DFT results

Task: estimate the HSE06 result for AgYSSe [P21, monoclinic].
Answer: calculated min. direct gap 1.938 eV

Q: What does HSE06 give for an ordered In0.6Al0.4Sb(11-20) slab [R3m, rhombohedral] (9.0 Å slab)?
A: The calculated min. direct gap is 1.661 eV.

Task: estimate the HSE06 result for CuRbC2 [P4/mmm, tetragonal].
Answer: calculated min. direct gap 3.306 eV

Task: estimate the rVV10 result for a 2D form of Sn2ZrS2Se4 [C2/m, monoclinic] (2-layer slab).
Answer: calculated min. direct gap 0.461 eV

As measured, PbCl2 (Pnma) has a band gap of 4.86 eV (probably a direct gap, at an unstated temperature, from optical spectra, on microcrystals embedded in NaCl).
Task: estimate the PBEsol result for the (110) surface of cotunnite (PbCl2) [Pnma] (5.4 Å film).
Answer: calculated min. direct gap 3.699 eV

Q: What does HSE06 give for an In2S2Se(001) slab [C2/c, monoclinic] (11.9 Å slab)?
A: The calculated min. direct gap is 1.924 eV.

Task: estimate the HSEsol result for an Ag5F4Br(100) slab [I4/m, tetragonal] (3.9 Å slab).
Answer: calculated min. direct gap 2.786 eV

Q: What does HSE06 give for a TaGaBaO5(110) slab [C2/c, monoclinic] (10.7 Å slab)?
A: The calculated min. direct gap is 5.307 eV.

Q: What does r²SCAN+D3(BJ) give for the (100) surface of Hg4ZnSe2Te3 [Imm2] (8.9 Å film)?
A: The calculated min. direct gap is 0.775 eV.

Q: What does PBEsol give for an AgBS2(001) slab [C2/c, monoclinic] (6.9 Å slab)?
A: The calculated min. direct gap is 2.106 eV.

Q: What does r2SCAN give for a SrTeF6(100) slab [C2/m, monoclinic] (8.9 Å slab)?
A: The calculated min. direct gap is 5.579 eV.

Q: What does r2SCAN give for the (010) surface of BiIn3Se6 [P21/m] (8.3 Å film)?
A: The calculated min. direct gap is 1.930 eV.

Task: estimate the HISS result for a GaLiK2As2(110) slab [Cmce, orthorhombic] (9.6 Å slab).
Answer: calculated min. direct gap 1.829 eV

Task: estimate the HSE06 result for RbAgI2 [I-4m2].
Answer: calculated min. direct gap 3.264 eV and m_h* (harmonic average over directions) 0.706 mₑ

Task: estimate the HSE03 result for a GaNaO2(010) slab [Pna21, orthorhombic] (10.8 Å slab).
Answer: calculated min. direct gap 3.764 eV

Task: estimate the WC result for a TlBeCl3(110) slab [C2/m, monoclinic] (13.5 Å slab).
Answer: calculated min. direct gap 4.346 eV

In the lab, bulk PbSe0.5Te0.5 (alloy, Fm-3m) shows a band gap of 0.3 eV (300 K, optical gap).
Task: estimate the HSE12 result for the (100) surface of Pb2SeTe [P4/nmm] (8.9 Å film).
Answer: calculated min. direct gap 1.633 eV

Task: estimate the HSE06 result for a (10-11) film of AlP3 (about 10 Å thick, with Ga for the outermost Al).
Answer: calculated min. direct gap 1.373 eV

Task: estimate the rev-vdW-DF2 result for CsIBr2 [R-3m, rhombohedral].
Answer: calculated min. direct gap 2.154 eV

Q: What does HSE06 give for an ordered Cd0.6Hg0.4S0.8Te0.2(100) slab [Imm2, orthorhombic] (8.5 Å slab)?
A: The calculated min. direct gap is 1.556 eV.

Q: What does HSE06 give for InSbGeTe4 [R3m, rhombohedral]?
A: The calculated min. direct gap is 1.026 eV and the m_h* (harmonic average over directions) is 0.266 mₑ.

Task: estimate the HSE06 result for an ordered Rb0.5Li0.5Cl(100) slab [Cmcm, orthorhombic] (10.2 Å slab).
Answer: calculated min. direct gap 5.858 eV

Task: estimate the r²SCAN+D4 result for an ordered KHgAs0.5Sb0.5(11-20) slab [P3m1, trigonal] (9.3 Å slab).
Answer: calculated min. direct gap 1.050 eV

Q: What does HSE06 give for a La3NPSb(001) slab [P21/m, monoclinic] (9.2 Å slab)?
A: The calculated min. direct gap is 0.441 eV.